At the PET-MAD-S 1.6 (machine-learned potential) level, hexagonal AgCu6In (P-6m2) shows a bulk modulus B0 of 117 GPa.
According to r²SCAN, Ta4Nb2Mo3W3 (R-3m) (1 + 1 superlattice) has a ρ of 13.85 g/cm^3, an average nearest-neighbor distance of 2.782 angstrom, a lattice parameter a of 5.270 angstrom, a cell parameter along the c axis of 26.16 angstrom, an average distance from Mo to its 6 nearest neighbors of 2.634 angstrom and an average distance from W to its 6 nearest neighbors of 2.652 angstrom.
At the PET-OMat-S (machine-learned potential) level, TiRhNi4 (F-43m) shows a ΔHf of -0.28 eV per atom.
According to r²SCAN, orthorhombic Mo4Rh2CoNi (Pmm2) (superlattice period 1 + 1) (remark: doubtful: the average over energy may be far from the value at the Fermi level itself, and can even change the other way) has a density of states within about 0.4 eV of the Fermi energy of 0.757 states/eV per atom.
At the r²SCAN level, orthorhombic MgIr2Sn2 (Pmmn) shows a mean atomic volume of 18.8 Å³/atom.
According to HSE06, trigonal TiNb (P-3m1) (superlattice period 2 + 2) has a calculated band-gap energy of 0.00 eV.
At the r²SCAN level, tetragonal MgPt2In (P4/mmm) shows a ΔHf of -0.75 eV per atom.
At the PBEsol level, tetragonal ZrSnSe2S2 (P-4) (superlattice period 2 + 2) shows a mean atomic volume of 29.2 Å³/atom.
At the MACE-MPA-0+D3(BJ) (machine-learned potential) level, trigonal Lu2H2ClI3 (P3m1) shows a mean atomic volume of 23.1 Å³/atom.
At the MACE-MPA-0 (machine-learned potential) level, trigonal LiScS2 (P3m1) shows a ΔHf of -1.75 eV per atom.
According to PBEsol, TiCo2AsP (P3m1) (3 + 3 superlattice) (remark: doubtful: the average over energy may be far from the value at the Fermi level itself, and can even change the other way) has a density of states within about 0.4 eV of the Fermi energy of 0.789 states/eV per atom.
According to WC, tetragonal Ba2HFI2 (P-4m2) (superlattice period 1 + 1) (remark: doubtful) has a harmonic average of the effective mass of holes over crystal directions of 1.862 m0.
At the r²SCAN level, cubic LiRuNiGa (F-43m) shows a mean atomic volume of 12.1 Å³/atom.
According to r²SCAN, Ti2MoCo (P4/mmm) has a density of states within about 0.4 eV of the Fermi energy of 0.783 states/eV per atom, a degree of spin polarisation around EF of 4.06 % and a highest spin moment of any atom of 1.120 μ_B.
According to GFN1-xTB (tight binding), rhombohedral NbSeS (R3m) (superlattice period 1 + 1) (remark: doubtful: it relaxed to a cell whose proportions differ from the given one's by over 8%) has a mean atomic volume of 16.4 Å³/atom.
According to MS-B86bl, tetragonal Ta2V (P4/mmm) (remark: doubtful: it includes the strain energy of another functional's geometry) has a ΔHf of 0.02 eV per atom.
According to PBEsol, monoclinic KGdSeS (P2/m) has a net magnetization of 1.75 μ_B/atom.
At the PBEsol level, D03 Fe3Ga shows a net magnetization of 1.47 μ_B/atom.
According to r²SCAN, Lu (P63/mmc) has a lattice parameter a of 3.505 angstrom, a cell parameter along the c axis of 5.451 angstrom, a ρ of 10.02 g/cm^3, an average nearest-neighbor distance of 3.394 angstrom and an average distance from Lu to its 12 nearest neighbors of 3.450 angstrom. In the lab, Lu (P63/mmc) shows a = 3.505 Å (hcp) and a density of 9.84 g/cm³ (hcp).
At the HSE06 level, hexagonal BaCo3Pb2 (P6/mmm) (remark: doubtful: the cell isn't fully relaxed) shows a density of states within about 0.4 eV of the Fermi energy of 0.481 states/eV per atom, a degree of spin polarisation around EF of -13.56 %, an arithmetic mean of the Voigt and Reuss shear moduli of 14.49 GPa, a Young's modulus (Voigt–Reuss–Hill average) of 39.99 GPa, an elastic stiffness coefficient c11 of 74.08 GPa and an elastic stiffness coefficient c12 of 55.41 GPa.
At the TM level, tetragonal CoNi (P4/nmm) (superlattice period 2 + 2) shows a net magnetization of 1.17 μ_B/atom. Experimentally, Co0.5Ni0.5 (alloy, Fm-3m) has a saturation moment per atom of 1.14 μB.
At the HSE06 level, KRbBr2F2 (Cmme) (2 + 2 superlattice) shows a mean atomic volume of 26.1 Å³/atom.
At the PBEsol level, tetragonal Fe2RuRhPt2 (P4mm) (superlattice period 1 + 1) (remark: not the ground state) shows a ρ of 14.80 g/cm^3, an average nearest-neighbor distance of 2.567 angstrom, a lattice parameter a of 2.676 angstrom, a cell parameter along the c axis of 11.06 angstrom, an average distance from Rh to its 12 nearest neighbors of 2.668 angstrom and an average distance from Ru to its 12 nearest neighbors of 2.647 angstrom.
At the mBEEF level, orthorhombic PdSn4 (Ccce) (remark: doubtful: it includes the strain energy of another functional's geometry) shows a ΔHf of -0.25 eV per atom. Experiment gives it a formation enthalpy of -0.2798 eV/atom.
At the PBEsol level, monoclinic Ag2SnAsP (P2/c) (superlattice period 2 + 2) (remark: doubtful: the k-mesh, or the interpolation on it, may be too coarse) shows a density of states within about 0.4 eV of the Fermi energy of 0.392 states/eV per atom.
At the WC level, tetragonal Ca2Cu2BiSb (P-4m2) (superlattice period 1 + 1) (remark: doubtful: it includes the strain energy of another functional's geometry) shows a ΔHf of -0.58 eV per atom.
At the BEEF-vdW level, Sr2Ca2NiCo3 (Pmm2) (1 + 1 superlattice) shows a net magnetization of 0.31 μ_B/atom.
According to SG4, ZrTiGaC (Pm) (1 + 1 superlattice) has a calculated band-gap energy of 0.00 eV.
At the HSE06 level, trigonal ordered Sr0.5Ca0.5AgAs (P-3m1) shows a mean atomic volume of 23.8 Å³/atom.
According to r²SCAN+D3(BJ), TaPtSe3Te (P3m1) has a mean atomic volume of 23.4 Å³/atom.
According to HSE06, tetragonal Ti4Ag (I4/mmm) has a calculated band-gap energy of 0.00 eV.
At the HSE03 level, tetragonal LaCePt8 (P4/mmm) (superlattice period 1 + 1) shows a mean atomic volume of 18.6 Å³/atom.